With MS2, we obtain for Al2GaAs3 (space group Immm, #71) an energy of formation of -0.19 eV/atom.

In experiments on HfO2 (phase not stated), the formation enthalpy is -1094 kJ/mol, or -3.78 eV/atom. With revPBE, we obtain for rutile HfO2 (space group P42/mnm) an energy of formation of -3.37 eV/atom.

With PET-OMat-S (machine-learned potential), we obtain for ZrHf3CN (space group Amm2, #38) an energy of formation of -0.98 eV/atom.

Calculations on ordered Sb2Se1.5Te1.5 (space group Pm, #6) with MACE-MPA-0+D3(BJ) (machine-learned potential) yield an energy of formation of -0.22 eV/atom.

Calculations on TaLi2SbO6 (space group R-3, #148) with PW91 (remark: doubtful: it includes the strain energy of another functional's geometry) yield an energy of formation of -2.13 eV/atom.

Calculations on Co9TaTi2 (space group P4/mmm, #123) with GGA-PBE yield an energy of formation of -0.25 eV/atom.

With MACE-MPA-0 (machine-learned potential), we obtain for Sn4Cu (space group Ccce, #68) an energy of formation of 0.03 eV/atom.

With rev-vdW-DF2, we obtain for a two-dimensional structure of PtSn2SSe5 (space group Cm, #8) (1 monolayer) an energy of formation of -0.30 eV/atom.

With r²SCAN, we obtain for K8Ag2Au2BiSb3 (space group Cm) (remark: doubtful: it includes the strain energy of another functional's geometry) an energy of formation of -0.54 eV/atom.

With LDA, we obtain for Cs6CuAgO2 (space group P-6m2) an energy of formation of -0.56 eV/atom.

Calculations on Al2LiNaSe4 (space group C222_1, #20) with PET-OMAD-S (machine-learned potential) yield an energy of formation of -0.99 eV/atom.

Calculations on Zn2CdS2Se (space group I-4m2, #119) with PET-MAD-S 1.6 (machine-learned potential) yield an energy of formation of -0.90 eV/atom.

With LDA, we obtain for PbGeSi4N8 (space group Pm, #6) (remark: doubtful: it includes the strain energy of another functional's geometry) an energy of formation of -0.70 eV/atom.

With LDA, we obtain for NbTaLi2O6 (space group R3, #146) (remark: doubtful: it includes the strain energy of another functional's geometry) an energy of formation of -2.97 eV/atom.

Calculations on ZrHfSiN4 (space group I2_12_12_1, #24) with AM05 (remark: doubtful: it includes the strain energy of another functional's geometry) yield an energy of formation of -1.39 eV/atom.

With GGA-PBEsol, we obtain for InGa2Sb2Bi (space group P3m1, #156) an energy of formation of -0.04 eV/atom.

Measurements on Cu2ZnSnS4 (I-4) find a formation enthalpy of -467.6 kJ/mol. Calculations on copper zinc tin sulfide (space group I-4, #82) with PET-OMAD-S+D3(BJ) (machine-learned potential) yield an energy of formation of -0.54 eV/atom.

With GGA-PBEsol, we obtain for ordered Ta0.5Nb0.5C (space group P-6m2, #187) an energy of formation of -0.23 eV/atom.

Calculations on SnPt2S3Se3 (space group Cm) with SCAN (remark: doubtful: it includes the strain energy of another functional's geometry) yield an energy of formation of -0.46 eV/atom.

Calculations on chalcopyrite magnesium silicon arsenide (space group I-42d, #122) with GGA-PBEsol yield an energy of formation of -0.28 eV/atom.

With r²SCAN, we obtain for NiAs-type CuSn (remark: doubtful: it includes the strain energy of another functional's geometry) an energy of formation of 0.01 eV/atom.

Calculations on Sr3CaPb2Ti2O12 (space group P-4) with GGA-PBEsol yield an energy of formation of -2.47 eV/atom.

Calculations on a two-dimensional structure of diindium pentatelluride (space group Cmc2_1, #36) (1 monolayer) with r²SCAN+D3(BJ) yield an energy of formation of -0.21 eV/atom.

Calculations on a two-dimensional structure of Mo2W2Se6TeS with r²SCAN (remark: doubtful: it includes the strain energy of another functional's geometry) yield an energy of formation of -0.63 eV/atom.